DFT results

CeSiO4 (space group I41/amd), (110) surface, 9.9 Å film
functional: DFT (r2SCAN)
calculated smallest direct gap: 1.769 eV

CdHg2SeO6 (space group P-1)
functional: HSE12s
calculated widest gap near the Fermi level: 3.131 eV
calculated gap between filled and empty levels: 3.131 eV

Si1 Sn1 (space group I2₁3), (001) face, H-passivated thin film, t = 14.3 Å
functional: SCAN+rVV10
remark: doubtful: it includes the strain energy of another functional's geometry
surface energy relative to the bulk and H2 molecules: 0.104 J/m²

Pd1 Si1 Sr1 (space group P2₁3)
functional: hybrid DFT (HSE06)
density of states within about 0.4 eV of the Fermi level: 0.225 states/eV per atom

N4 Sc4 Zr1 (space group I4/m)
functional: PET-MAD-S 1.6 (machine-learned potential)
bulk modulus: 170 GPa

Bi1 Cu1 Zn1, 2D form
functional: hybrid DFT (HSE06)
remark: doubtful
density of states within about 0.4 eV of the Fermi level: 0.208 states/eV per atom

Mg1 Rh1 Zr1 (space group P4/nmm)
functional: PET-OMAD-S (machine-learned potential)
bulk modulus: 79 GPa

Al1 Ga1 In2 Se6 (space group C2/c)
functional: DFT (PBEsol)
energy of formation: -0.6 eV per atom

Bi3 Ir4 Sb1 Se4 (space group R3)
functional: BLYP
remark: doubtful: it includes the strain energy of another functional's geometry
energy of formation: -0.1 eV per atom

Pb3 S2 Se2 Sn1 (space group Pmm2), neutral lead vacancy defect (site 2 of 3), supercell size: 32 atoms, reference: pure elements
functional: DFT (PBEsol)
defect formation energy: 1.9 eV

Ag1 Pd1 Sn4 (space group P4/mmm), (101) face, 11.4-Å-thick slab
functional: HISS
work function: 4.3 eV

CsCl-type LaAg
functional: DFT (r2SCAN)
lattice constant a: 3.815 Å
measured: a = 3.792 Å (1.8 K, neutron diffraction)

As1 Au1 Te1 (space group C2/m), (100) face, 11.5-Å-thick slab
functional: DFT (r2SCAN)
mean distance to the nearest neighbour: 2.523 Å
distance between the film's outermost nuclei: 10.35 Å
shortest distance between two atoms: 2.440 Å

Hf3Au5 (space group P4/mmm), neutral Au vacancy (site 2 of 3), 32-atom cell, Au-rich
functional: PET-OMat-S (machine-learned potential)
defect formation energy: 1.7 eV

S1 Se1 Zn2 (space group Pmc2₁)
functional: DFT (r2SCAN)
calculated widest gap near the Fermi level: 2.081 eV
calculated gap between filled and empty levels: 2.081 eV

Au2 Mg3 Zr1 (space group Pmc2₁), (110) face, 8.1-Å-thick slab
functional: hybrid DFT (HSE06)
remark: doubtful: it includes the strain energy of another functional's geometry
surface energy: 1.2 J/m²

B1 lead selenide, platinum incorporated on the lead sublattice, doped with 6.25% platinum
functional: rVV10
remark: doubtful: the moment doesn't fit the electron count, so bands are partly filled on this k-mesh
net spin moment of the cell: 0.518 μB
largest spin moment on one atom: 0.182 μB

Ce1 Cl1 Te1 (space group P4/nmm), (100) face, 4.4-Å-thick slab
functional: PBEsol+D3(BJ)
remark: doubtful: it includes the strain energy of another functional's geometry
surface energy: 0.7 J/m²

As2 Bi1 Ga4 P1 (space group P4̄2m)
functional: HSEsol
volume: 24 Å³ per atom

Ga1 In2 Pt1 Zr4 (space group I4/mmm)
functional: DFT (PBEsol)
bulk modulus: 116 GPa

As1 P1 (space group C2/m), 2D form, 5-layer
functional: HSE06+D3(BJ)
density of states within about 0.2 eV of the Fermi level: 0.082 states/eV per atom

Cu1 In3 La3 Pd2 (space group P31m), neutral indium vacancy defect, 27-site supercell
functional: DFT (r2SCAN)
density of states within about 0.4 eV of the Fermi level: 0.573 states/eV per atom

Ge1 Hf1 Nb2 (space group Cmcm), (001) face, 4.1-Å-thick slab
functional: DFT (PBEsol)
surface energy: 2.3 J/m²

Co6 Sc1 Ti5 (space group Immm), neutral titanium vacancy defect (site 1 of 3), 24-site supercell
functional: DFT (r2SCAN)
density of states within about 0.4 eV of the Fermi level: 0.442 states/eV per atom
spin polarisation near the Fermi level: 53.68 %
net spin moment of the cell: 6.819 μB
largest spin moment on one atom: 1.314 μB